First-principles data

Experimentally, MgCr2O4 (I41/amd) has an ordered moment of 2.08 μB (for Cr, neutron diffraction). r2SCAN gives MgCr2O4 (space group I4_1/amd, #141) a max. atomic spin moment m_s of 2.860 Bohr magnetons.
HSE06 predicts that Mn2PF (space group Pm, #6) (remark: doubtful: differences from other cells or methods may come from unequal k-meshes, smearings or other settings) has a max. atomic spin moment m_s of 4.046 Bohr magnetons.
r2SCAN predicts that Na2MnF6 (space group P-3m1, #164) has a max. atomic spin moment m_s of 2.830 Bohr magnetons.
When unstrained NiPS3 (monoclinic layered honeycomb, C2/m) is measured, the ordered moment is 1.05 μB (for Ni, quoted from earlier experiment). LDA gives NiPS3 (space group C2/m, #12) (under biaxial strain of +0.5% in the (001) plane) a max. atomic spin moment m_s of 0.960 Bohr magnetons.
PBE+U gives Ba3Fe2TeO9 (space group P6_3mc, #186) a max. atomic spin moment m_s of 4.200 Bohr magnetons.
r2SCAN gives Ca2Cr2O5 (space group Pbam, #55) (remark: not the ground state; doubtful) a max. atomic spin moment m_s of 2.291 Bohr magnetons.
r2SCAN predicts that Ca4Mn6WO16 (space group Fmm2, #42) has a max. atomic spin moment m_s of 3.540 Bohr magnetons.
Experiment gives NaCrSe2 (R-3m) an ordered moment of 2.3 μB (for Cr, neutron diffraction). PBEsol gives NaCrSe2 (space group C2/m, #12) (remark: not the ground state) a max. atomic spin moment m_s of 2.744 Bohr magnetons.
PBEsol gives CdMnSe2 (space group Cm, #8) (under biaxial strain of -0.8% in the (010) plane) a max. atomic spin moment m_s of 4.132 Bohr magnetons, a strain-induced change in total energy of 0.674 meV atom⁻¹ and an average in-plane stress (tensile positive) of -0.491 GPa.
LAK gives Sc2BiFeO6 (space group Cm) a max. atomic spin moment m_s of 4.032 Bohr magnetons.
PBE+U gives Li5Mn3Si2O10 (space group P1, #1) a max. atomic spin moment m_s of 4.560 Bohr magnetons.
LAK predicts that Cu2FeSnS4 (space group Fmm2) (+3% biaxial strain in the (001) plane) has a max. atomic spin moment m_s of 3.434 Bohr magnetons.
r2SCAN gives GeCr2O4 (space group I212121) a max. atomic spin moment m_s of 3.690 Bohr magnetons.
r2SCAN gives Na2SnMn3O8 (space group Cmc21) a max. atomic spin moment m_s of 3.760 Bohr magnetons.
LDA gives an ultrathin sheet of IrMoSe4 a max. atomic spin moment m_s of 0.678 Bohr magnetons.
PBE+U predicts that Co2AlO4 (space group Imma) has a max. atomic spin moment m_s of 2.680 Bohr magnetons.
PBE+U predicts that Rb2VF7 (space group Pmmn) has a max. atomic spin moment m_s of 0.000 Bohr magnetons.
r2SCAN gives KNaFeF4 (space group Amm2, #38) a max. atomic spin moment m_s of 3.344 Bohr magnetons.
HSE06 gives FeBi2SnO6 (space group Cm) (remark: not the ground state) a max. atomic spin moment m_s of 3.348 Bohr magnetons.
PBEsol predicts that SrTi3O6 (space group R32, #155) (remark: doubtful) has a max. atomic spin moment m_s of 0.701 Bohr magnetons.
PBE gives Ta2V3Cu (space group P6_3/mmc, #194) a max. atomic spin moment m_s of 0.000 Bohr magnetons.
LDA+U predicts that MnNiF4 (space group Cmmm, #65) (cell parameters taken from FeNiF4) has a max. atomic spin moment m_s of 4.665 Bohr magnetons.
r2SCAN gives CaV2P4O14 (space group P-1, #2) a max. atomic spin moment m_s of 1.880 Bohr magnetons.
HSE06 predicts that LiVF3 (space group P6_3/mmc, #194) (remark: not the ground state) has a max. atomic spin moment m_s of 2.263 Bohr magnetons.